Benchmark for Ce2SiO4Se (Pbcm)

Density
- calculated, r2SCAN+U: 5.9 g/cm³
- experiment: 6.01 g/cm³ (orthorhombic, single crystal, 153 K, X-ray)

Volume
- calculated, r2SCAN+U: 15.87 Å³/atom
- experiment: 15.59 Å³/atom (153 K, diffraction)